[rev-vdW-DF2] Pb5Ge3O8 (Cm, #8), under biaxial strain of -2% in the (010) plane: cell parameter a = 4.891 angstrom, cell parameter along the b axis = 4.913 angstrom, c = 22.86 angstrom, mass density = 8.356 g/cc, average distance from each atom to its closest neighbor = 2.108 angstrom, shortest Ge nearest-neighbour distance = 1.893 angstrom
[r2SCAN] ordered HfW0.5Mo0.5N2 (C2/m, #12), under uniaxial strain of +1.2% in the [010] direction: cell parameter a = 12.64 angstrom, cell parameter along the b axis = 2.977 angstrom, c = 5.079 angstrom, mass density = 13.14 g/cc, average distance from each atom to its closest neighbor = 2.220 angstrom, shortest N nearest-neighbour distance = 2.208 angstrom
[PBEsol] ordered Ge1.5Si1.5N4 (C2, #5), under uniaxial strain of -2% in the [001] direction: cell parameter a = 9.308 angstrom, cell parameter along the b axis = 6.682 angstrom, c = 6.446 angstrom, mass density = 4.742 g/cc, average distance from each atom to its closest neighbor = 1.759 angstrom, shortest Ge nearest-neighbour distance = 1.830 angstrom
[r2SCAN] ZrOS (F-43m, #216): cell parameter a = 5.758 angstrom, mass density = 4.847 g/cc, average distance from each atom to its closest neighbor = 2.493 angstrom [experiment: ZrOS (phase not stated): density = 4.87 g/cm³]
[PBE] Hf2TiVN4 (P2/m, #10), under biaxial strain of -2.4% in the (001) plane: cell parameter a = 5.191 angstrom, cell parameter along the b axis = 3.056 angstrom, c = 5.487 angstrom, mass density = 10.33 g/cc, average distance from each atom to its closest neighbor = 2.160 angstrom, shortest Hf nearest-neighbour distance = 2.199 angstrom
[PBE+U] SrCuMnF6 (P-31c, #163): cell parameter a = 5.509 angstrom, c = 10.44 angstrom
[PBE] half-Heusler MgAuSn, pressurized to 6 GPa: cell parameter a = 6.354 angstrom, mass density = 8.803 g/cc, average distance from each atom to its closest neighbor = 2.751 angstrom, shortest Au nearest-neighbour distance = 2.751 angstrom, longest center-to-vertex distance in the Au coordination polyhedron = 2.751 angstrom, volume change = -7.025 % [experiment: MgAuSn (filled zinc blende type, F-43m) at ambient pressure: a = 6.41 Å]
[PBE] ordered In0.5Ga0.5P0.5Sb0.5 (P3m1, #156): cell parameter a = 4.267 angstrom, c = 7.162 angstrom, mass density = 4.958 g/cc, average distance from each atom to its closest neighbor = 2.591 angstrom
[PBEsol] alpha-NiS: cell parameter a = 3.406 angstrom, c = 5.075 angstrom, mass density = 5.912 g/cc, average distance from each atom to its closest neighbor = 2.340 angstrom, shortest Ni nearest-neighbour distance = 2.340 angstrom, longest center-to-vertex distance in the Ni coordination polyhedron = 2.538 angstrom [experiment: a = 3.439, c = 5.348 Å (NiAs type), density = 5.5 g/cm³ (NiAs type)]
[PBEsol] Lu (P63/mmc, #194): cell parameter a = 3.448 angstrom, c = 5.346 angstrom, mass density = 10.55 g/cc, average distance from each atom to its closest neighbor = 3.333 angstrom [experiment: a = 3.505, c = 5.549 Å (α, hP2, 298 K), density = 9.85 g/cm³ (at STP)]
[PBEsol] SnPbSeTe (P4/mmm, #123), under uniaxial strain of -3% in the [001] direction: cell parameter a = 4.390 angstrom, c = 6.045 angstrom, mass density = 7.592 g/cc, average distance from each atom to its closest neighbor = 3.022 angstrom, shortest Pb nearest-neighbour distance = 3.022 angstrom, longest center-to-vertex distance in the Pb coordination polyhedron = 3.104 angstrom
[PBEsol] LaPd2P2 (I4/mmm), +2.4% biaxial strain in the (001) plane: cell parameter a = 4.256 angstrom, c = 9.643 angstrom, mass density = 7.865 g/cc, average distance from each atom to its closest neighbor = 2.538 angstrom, shortest Pd nearest-neighbour distance = 2.486 angstrom, longest center-to-vertex distance in the Pd coordination polyhedron = 2.486 angstrom [experiment: unstrained LaPd2P2 (ThCr2Si2 type, I4/mmm): a = 4.188, c = 9.857 Å (X-ray powder diffraction)]
[PBE] rhombohedral KNbO3 (R3m, #160), R3m before relaxation: cell parameter a = 5.735 angstrom, c = 7.060 angstrom, mass density = 4.459 g/cc, average distance from each atom to its closest neighbor = 2.071 angstrom, shortest Nb–X distance (X any atom) = 1.893 angstrom [experiment: KNbO3 (orthorhombic, Amm2): density = 4.617 g/cm³]
[PBE+D3(BJ)] Bi2Te3-type In2Te3, under biaxial strain of +2.4% in the (0001) plane: cell parameter a = 4.389 angstrom, c = 27.53 angstrom, mass density = 6.644 g/cc, average distance from each atom to its closest neighbor = 2.978 angstrom, shortest Te nearest-neighbour distance = 2.934 angstrom, longest center-to-vertex distance in the Te coordination polyhedron = 3.158 angstrom [experiment: In2Te3 (tetradymite type, R-3m): a = 4.27, c = 29.65 Å (high-pressure phase); unstrained In2Te3 (sphalerite, F-43m): density = 5.8 g/cm³ (high-temperature form)]
[PBEsol] hcp Ni: cell parameter a = 2.449 angstrom, c = 4.021 angstrom, mass density = 9.329 g/cc, average distance from each atom to its closest neighbor = 2.449 angstrom [experiment: a = 2.5, c = 4.09 Å (α, hcp); Ni (Fm-3m): density = 8.9 g/cm³ (fibre)]
[PBEsol] Lu2S3 (R-3c, #167): cell parameter a = 6.668 angstrom, c = 18.02 angstrom, mass density = 6.408 g/cc, average distance from each atom to its closest neighbor = 2.628 angstrom, shortest Lu nearest-neighbour distance = 2.628 angstrom, longest center-to-vertex distance in the Lu coordination polyhedron = 2.698 angstrom [experiment: a = 6.722, c = 18.16 Å (ε, Al2O3 structure), density = 6.25 g/cm³ (corundum, X-ray density, X-ray diffraction)]
[PBE] NaMnO2 (P-1, #2), pressurized to 4.5 GPa: cell parameter a = 2.844 angstrom, cell parameter along the b axis = 3.171 angstrom, c = 5.496 angstrom, mass density = 4.281 g/cc, average distance from each atom to its closest neighbor = 2.020 angstrom [experiment: NaMnO2 (β, Pmmn) at ambient pressure: density = 4.2 g/cm³]
[PBEsol] La2VMoN4 (P-6m2), +3% biaxial strain in the (0001) plane: cell parameter a = 3.158 angstrom, c = 11.59 angstrom, mass density = 7.978 g/cc, average distance from each atom to its closest neighbor = 2.238 angstrom, shortest N nearest-neighbour distance = 2.145 angstrom, longest center-to-vertex distance in the N coordination polyhedron = 2.568 angstrom
[r2SCAN] TaWN2 (Cm), +1.6% biaxial strain in the (001) plane: cell parameter a = 17.16 angstrom, cell parameter along the b axis = 3.160 angstrom, c = 5.534 angstrom, mass density = 13.05 g/cc, average distance from each atom to its closest neighbor = 2.022 angstrom, shortest Ta nearest-neighbour distance = 2.009 angstrom
[PBE] AgCuAl2 (Cm, #8), under uniaxial strain of +0.8% in the [001] direction: cell parameter a = 9.053 angstrom, cell parameter along the b axis = 3.000 angstrom, c = 4.619 angstrom, mass density = 6.067 g/cc, average distance from each atom to its closest neighbor = 2.656 angstrom, shortest Ag nearest-neighbour distance = 2.654 angstrom
[PBEsol] Li5NCl2 (R-3m): cell parameter a = 3.605 angstrom, c = 28.36 angstrom, mass density = 1.867 g/cc, average distance from each atom to its closest neighbor = 2.178 angstrom, shortest Li nearest-neighbour distance = 1.907 angstrom, longest center-to-vertex distance in the Li coordination polyhedron = 2.540 angstrom
[PBEsol] Pb3Se2Te (Immm, #71): cell parameter a = 4.390 angstrom, cell parameter along the b axis = 6.237 angstrom, c = 13.18 angstrom, mass density = 8.347 g/cc, average distance from each atom to its closest neighbor = 3.060 angstrom
[PBEsol] FeCoNi2 (Pmm2, #25), under biaxial strain of +0.8% in the (010) plane: cell parameter a = 3.501 angstrom, cell parameter along the b axis = 3.472 angstrom, c = 10.51 angstrom, mass density = 9.055 g/cc, average distance from each atom to its closest neighbor = 2.455 angstrom, shortest Co nearest-neighbour distance = 2.447 angstrom
[PBE+U] Eu4ZrZn15 (R-3m): cell parameter a = 6.146 angstrom, c = 38.93 angstrom
[PBEsol] CeFeCoGe2 (I-4m2, #119), under biaxial strain of -1% in the (001) plane: cell parameter a = 3.958 angstrom, c = 9.990 angstrom, mass density = 8.492 g/cc, average distance from each atom to its closest neighbor = 2.466 angstrom, shortest Ce nearest-neighbour distance = 3.088 angstrom, longest center-to-vertex distance in the Ce coordination polyhedron = 3.187 angstrom
[PBE] Cs6OCl4 (R-3c), -2% biaxial strain in the (0001) plane: cell parameter a = 13.28 angstrom, c = 17.11 angstrom, mass density = 3.639 g/cc, average distance from each atom to its closest neighbor = 3.101 angstrom, shortest Cs nearest-neighbour distance = 2.863 angstrom, longest center-to-vertex distance in the Cs coordination polyhedron = 2.863 angstrom [experiment: unstrained Cs6OCl4 (R-3c): a = 13.247, c = 16.58 Å (diffraction)]
[PBE] InNiSb (Pna21): cell parameter a = 6.403 angstrom, cell parameter along the b axis = 13.26 angstrom, c = 6.026 angstrom
[r2SCAN] AlBN2 (R3m), -2% biaxial strain in the (0001) plane: cell parameter a = 2.795 angstrom, c = 14.05 angstrom, mass density = 3.449 g/cc, average distance from each atom to its closest neighbor = 1.631 angstrom, shortest Al nearest-neighbour distance = 1.781 angstrom, longest center-to-vertex distance in the Al coordination polyhedron = 1.872 angstrom
[PBEsol] ordered Mg0.5Cd0.25Zn0.25O (P3m1, #156), under biaxial strain of -1% in the (11-20) plane: cell parameter a = 3.308 angstrom, c = 10.64 angstrom, mass density = 4.730 g/cc, average distance from each atom to its closest neighbor = 1.985 angstrom, shortest O nearest-neighbour distance = 1.951 angstrom, longest center-to-vertex distance in the O coordination polyhedron = 2.198 angstrom
[PBEsol] zinc-blende ZnS (F-43m), +0.75% uniaxial strain along [111]: cell parameter a = 5.366 angstrom, mass density = 4.190 g/cc, average distance from each atom to its closest neighbor = 2.322 angstrom, shortest Zn nearest-neighbour distance = 2.322 angstrom, longest center-to-vertex distance in the Zn coordination polyhedron = 2.327 angstrom, mean lateral strain ε_lat = -0.183 % [experiment: unstrained ZnS (sphalerite, F-43m): density = 4.09 g/cm³; unstrained ZnS (zinc blende, F-43m): a = 5.42 Å (300 K)]
[PBE] Na4TeO5 (P-1, #2): cell parameter a = 5.774 angstrom, cell parameter along the b axis = 5.816 angstrom, c = 8.633 angstrom, mass density = 3.881 g/cc, average distance from each atom to its closest neighbor = 2.114 angstrom, shortest O nearest-neighbour distance = 1.924 angstrom [experiment: a = 5.563, b = 5.714, c = 8.462 Å (on the paper's own axes)]
[PBEsol] Cd2ZnTe3 (I-4m2, #119): cell parameter a = 4.486 angstrom, c = 19.11 angstrom, mass density = 5.812 g/cc, average distance from each atom to its closest neighbor = 2.728 angstrom, shortest Te nearest-neighbour distance = 2.659 angstrom, longest center-to-vertex distance in the Te coordination polyhedron = 2.802 angstrom